First-principles data

Within r2SCAN meta-GGA, hexaindium heptasulfide (space group P21/m) ((001) in-plane biaxial strain of +0.75%) is found to have a mean atomic volume of 24 Å3/atom. Measurements on unstrained In6S7 (P21/m) find a volume of 22.86 Å³/atom (diffraction).